Simulation summary

Crystal	Symmetry	System	Theory	Remark	Result	measured
In₄Te₇Se₃	No. 6	-	r2SCAN+rVV10	-	shear modulus G 11 GPa; elastic modulus (E) 29 GPa	-
NiGe₂ (nickel digermanide)	No. 225	spin-orbit: if heavy	r2SCAN with the coupling to phonons	-	Sommerfeld coefficient γ (r2SCAN, SOC-corrected where applicable) 3.39 mJ/(mol K²)	-
Ag₂AlBSe₄	No. 82	-	Boltzmann equation in r2SCAN	-	orientation-averaged phonon thermal conductivity at 300 K from r²SCAN Boltzmann transport calculations 0.73 W/m·K; lowest directional κ_L at 300 K (r2SCAN, phonon BTE) 0.61 W/m·K; lattice thermal conductivity anisotropy ratio κ_max/κ_min at 300 K (BTE, r2SCAN) 1.31; mean relative spectral width of the phonon modes at 300 K from Boltzmann transport theory at the r²SCAN level 4.67 %; fraction of the phonon thermal conductivity carried by interband tunneling at 300 K (r2SCAN BTE) 22.06 %	-
DyTa₇O₁₉	No. 188	-	r2SCAN	4f moments left out	magnetic moment 0.0 μ_B/atom	-
Hf3ZrN4	P63/mmc	-	r2SCAN	-	transport spin polarisation P_t (negative for minority spin) 0.00 %; minimum plasma frequency over all directions 3.80 eV; highest Drude plasma frequency along any direction 4.24 eV; resistivity–MFP product 20.3 10⁻¹⁶ Ω m²; ρλ along the best axis 19.6 10⁻¹⁶ Ω m²; resistivity–mean free path product along the least favorable axis 20.6 10⁻¹⁶ Ω m²	-
Cu2Pa4O11	C2/c	-	r2SCAN+U	-	heat of formation -3.3 eV/atom	-
LaAgTi2O6	Cmmm	-	r2SCANh	-	calculated smallest valence-to-conduction band separation at the same k-point 3.14 eV; calculated electronic band gap E_g with SOC included 3.12 eV; mass per unit volume 6.29 g/cm3; energy relative to competing phases 1 meV per atom	-
Ag₃TaTe₄	No. 215	temperature: 900, bands: hse06, carriers: electrons, doping: 19	strained cells' stresses (r2SCAN+rVV10)	-	longitudinal elastic constant c_l (input to AMSET) 36 GPa	-
TaReSi4	P4/mmm	-	r2SCAN	-	cell volume per atom 14 Å3/atom	-
La₃VO₇	No. 8	-	HSE06	-	calculated energy gap 3.9 eV	-
Ba₄SrFeRu₂O₁₂	No. 42	-	r2SCAN+U	-	magnetic moment 0.0 μ_B/atom	-
3R-tantalum disulphide	No. 160	wavelength: 633, thickness: 10	r2SCAN	-	reflectance difference between polarizations at 633 nm 7 points	-
BeWO₄ (beryllium tungstate)	No. 141	temperature: 300, grain: 20	Boltzmann equation in r2SCAN+U	-	average lattice thermal conductivity at 300 K from the Boltzmann transport equation with r2SCAN+U 22.86 W/m·K; lattice thermal conductivity along the least conductive direction at 300 K (BTE, r2SCAN+U) 20.18 W/m·K; ratio of maximum to minimum directional lattice thermal conductivity at 300 K from the Boltzmann transport equation with r2SCAN+U 1.20; average phonon linewidth-to-frequency ratio at 300 K from the Boltzmann transport equation with r2SCAN+U 1.20 %; off-diagonal share of the phonon thermal conductivity at 300 K in an r2SCAN+U BTE calculation 2.00 %; κ_l,avg at T = 300 K and grain size d = 20 nm from r²SCAN+U 6.8 W/m·K	-
MgCd₃Sb₈	No. 21	-	r2SCAN+rVV10	-	shear modulus G 15 GPa; elastic modulus (E) 40 GPa	-
Ta₂VRe₂(105) surface	No. 139	-	r2SCAN	-	work function 4.8 eV	-
CuAsTe2	Pnma	-	r2SCAN+rVV10	-	magnetic moment 0.0 μ_B/atom	-
TlNbI₃Br₂Cl(112) surface	No. 1	-	r2SCAN+rVV10	-	surface energy 0.1 J/m2	-
Sr4Cu2O7	C2/m	-	r2SCAN+U	-	magnetic moment 0.0 μ_B/atom	-
Be16BC7	P4/mmm	-	r2SCAN	-	mass per unit volume 2.41 g/cm3; energy relative to competing phases 24 meV per atom; cohesion energy 5.25 eV/atom; density of states at the Fermi level 0.04 per eV per atom	-
Nb₂MoSe	No. 99	-	r2SCAN	-	relative width of the superconducting gap distribution on the Fermi surface in r2SCAN, with any spin-orbit coupling correction 83 %; defect-free London length λ_L calculated with r2SCAN, including the spin-orbit correction if any 96 nm; r2SCAN superconducting coherence length in the clean limit, including any spin-orbit correction 20 nm; product λ⟨ω²⟩ of EPC constant and mean square phonon frequency in r2SCAN, with any SOC correction 288 meV²; logarithmic average phonon frequency ω_log in r2SCAN, including any spin-orbit correction 14.1 meV	-
NiTeO₃ (nickel(II) tellurite)	No. 62	temperature: 300	Boltzmann equation in the hybrid HSE06	-	average frequency-normalised phonon broadening at 300 K at the HSE06 level 2.8 %; HSE06 coherence fraction κ_C/(κ_P + κ_C) at 300 K 9.00 %	-
AuAlSeS	R3m	-	HSE06	-	calculated energy gap 2.0 eV	-
cubic dimagnesium germanide	-	-	Boltzmann equation in r2SCAN	-	fraction of the phonon thermal conductivity carried by interband tunneling at 300 K (r2SCAN BTE) 2.10 %; lattice thermal conductivity anisotropy ratio κ_max/κ_min at 300 K (BTE, r2SCAN) 1.00; lowest directional κ_L at 300 K (r2SCAN, phonon BTE) 10.12 W/m·K; mean relative spectral width of the phonon modes at 300 K from Boltzmann transport theory at the r²SCAN level 1.14 %; κ_l,avg at T = 300 K (r²SCAN) 10.12 W/m·K	thermal conductivity 6.6 W/(m K) (300 K)
NaBaMgGeN₃	No. 12	-	r2SCAN	-	compression modulus 93 GPa	-